orthorhombic Ti₂NbN₃ (#71), (001) surface, 4.5 Å film by r2SCAN (remark: doubtful: it includes the strain energy of another functional's geometry) → surface energy per unit area 2.9 J/m²
double perovskite cesium silver antimony chloride (#225) by PET-OMat-S (machine-learned potential) → average volume per atom 32 Å3/atom; vs experiment: volume = 30.32 Å³/atom (213 K, diffraction)
TaNbN2 (Cmc21), Ti substituting for Ta, 1 in 8 by PBEsol → computed highest occupied to lowest unoccupied eigenvalue gap 0.000 eV
rhombohedral NaBiS₂ (sodium bismuth sulfide) (#166), (112̄0) surface, 4.1 Å film by PBE → ionization potential (IP) 4.9 eV
KRbMn2F6 (Fm-3m) by HSE06 (remark: not the ground state; doubtful: it includes the strain energy of another functional's geometry) → formation energy referenced to the Pm3̄m phases of RbMnF₃ and KMnF₃ 0.956 meV/atom
Al8Se5S3 (P3m1), neutral Al vacancy (site 5 of 8), 48-atom cell by PBE+D3(BJ) → mean radial displacement of the defect's first coordination shell (positive outward) -0.673 Å, maximum atomic displacement in the host lattice 1.240 Å
orthorhombic VWN₂ (#25) by PET-MAD-S 1.6 (machine-learned potential) → isotropic shear modulus μ (Hill approximation) 178.6 GPa, E_Hill 450.9 GPa, Poisson's ratio (Voigt–Reuss–Hill average) 0.263
rhombohedral CuInSe₂ (copper indium diselenide) (#160), Cd_In defect, 1 in 7 by PBE → DOS near EF (about ±0.4 eV) 0.143 states/eV per atom